Computed values

formula	symmetry	system	expt.	functional	calculated electronic band gap [eV]
α-MoSi2	I4/mmm	(110) surface, 9.1 Å film	-	DFT-LDA	0.00
cubic SrTiO3	Pm-3m	-	band gap = 3.3 eV (perovskite)	WC	1.84